First-principles data

At the r2SCAN level, CaAsP2 (space group P-1) shows a density of 3.45 g/cm³, an energy above competing phases of 9 meV/atom and a cohesive energy of 3.65 eV/atom. At the r2SCAN level, CaBi (space group P63/mmc) shows a volume of 34.7 Å³/atom. According to r2SCAN, Ca4LaO(BO3)3 (space group Cm) has a calculated band gap of 4.95 eV. According to G0W0 from r2SCAN (with r2SCAN's spin-orbit coupling added), GaTiTaO6 (space group P42nm) has a calculated least direct gap by G0W0 with spin-orbit coupling of 3.75 eV and a calculated excess of the least direct gap over the band gap by G0W0 with spin-orbit coupling of 0.00 eV. According to r2SCAN+rVV10, the (001) surface of Hg3CdS4 (space group I-42m) has a surface energy of 0.32 J/m2. According to r2SCAN, BaAu2Zn3 (space group C2/m) has a shear modulus of 15 GPa and a Young's modulus of 41 GPa. At the r2SCAN level, Ti15MnSi16 (space group Cm) shows a volume of 14.7 Å³/atom. According to r2SCAN, BaZn2(AsO4)2 (space group P21/c) has a volume of 16.0 Å³/atom. Experiment gives it a volume of 15.90 Å³/atom (diffraction). At the HSE06 level, AgGa5S8 (space group F-43m) shows a calculated band gap of 1.05 eV. According to r2SCAN, a MnFe3Al4(104) slab (space group P4/mmm) (remark: on (104), C next to Al and Mn, H to Mn) has an energy of CH4's fragments side by side in r2SCAN of 0.11 eV. At the r2SCAN level, a Co4Ga3Sn(11-20) slab (space group R-3m) shows an adsorption energy of C by r2SCAN of 2.718 eV, an adsorption energy of CH3 by r2SCAN of 0.85 eV and an adsorption energy of C less that of CH3 by r2SCAN of 1.87 eV. According to r2SCAN+U, calcium chromite spinel has a formation energy of -2.64 eV/atom. As measured, CaCr2O4 (Pnma) has a formation enthalpy of -1830 kJ/mol (298 K, thermochemical tables). At the HSE06 level, Sr2MnSbO6 (space group I4/m) shows a largest atomic moment of 3.30 μB, a magnetisation of 0.38 T and a lead of parallel spins over the best other order of 2 meV per magnetic atom. According to r2SCAN+D4, the neutral Se vacancy in TbBiSe3 (space group R3m) (remark: 4f moments left out) has a change of the net moment by a vacancy of 0.00 μB. At the HSE06 level, SrLaGa3O7 (space group Cmm2) shows a calculated band gap of 5.02 eV. At the r2SCAN level, LaNiAl6 (space group P4/mmm) shows a density of 4.02 g/cm³, an energy above competing phases of -12 meV/atom, a cohesive energy of 4.23 eV/atom and a states at Fermi level of 0.22 per eV per atom. According to r2SCAN+rVV10, AgCuHgSiSe4 (space group Pc) has a shear modulus of 18 GPa and a Young's modulus of 50 GPa. At the HSE06 level, dysprosium oxymolybdate (space group C2/c) (remark: 4f levels left out) shows a calculated least direct gap of 3.59 eV and a calculated band gap with spin-orbit coupling of 3.58 eV. According to HSE06, Cu2ZnSnSe3S (space group P1) has a calculated band gap of 0.91 eV. As measured, Cu2ZnSn(S0.25Se0.75)4 (alloy, kesterite, I-4) has an optical gap of 1.1 eV (film, solar cell absorber, S/(S+Se) ratio by EDS, external quantum efficiency). At the r2SCAN level, a La16VSi11(001) slab (space group P-4) (remark: perhaps lowered by a distortion) shows a surface energy of 0.88 J/m2. According to r2SCAN+U, the (0001) surface of Mn3TeO6 (space group R-3) has an ionization potential of 4.44 eV. At the r2SCANh level, Ni3AlO6 (space group R3) shows a calculated band gap of 1.14 eV. According to DD-r2SCANH with spin-orbit coupling, GeSeS (space group P21/c) has a calculated band gap of 3.21 eV. At the HSE06 level, Cs2CaSe2 (space group Ibam) shows a calculated least direct gap of 3.55 eV and a calculated band gap with spin-orbit coupling of 3.17 eV. At the r2SCAN level, a BeSnAsP(20-1) slab (space group Cc) shows a surface energy of 0.91 J/m2. According to r2SCAN, the (211) surface of LaLu7Bi8O32 (space group I4) (remark: may be polar) has a surface energy of 1.15 J/m2. According to r2SCAN+rVV10, L12 titanium trialuminide (space group Pm-3m) has a volume of 15.4 Å³/atom. According to r2SCAN, K24Ag7GaF48 (space group P-1) has a density of 3.39 g/cm³, an energy above competing phases of -3 meV/atom and a cohesive energy of 3.51 eV/atom. According to r2SCAN, CaTi4N6 (space group C2/m) has a density of 4.12 g/cm³, an energy above competing phases of 14 meV/atom and a cohesive energy of 6.17 eV/atom. According to r2SCAN, TiSb (space group Fm-3m) has a density of 6.38 g/cm³, an energy above competing phases of 163 meV/atom, a cohesive energy of 4.02 eV/atom and a states at Fermi level of 0.70 per eV per atom. According to r2SCAN+U, AlVMoO7 (space group Pnma) has a formation energy of -2.43 eV/atom. At the DD-RSH-CAM level, Y3GaO6 (space group Cmc21) shows a calculated band gap by DD-RSH-CAM of 6.81 eV. As measured, it has a band gap of 5.49 eV (powder, UV-visible absorption).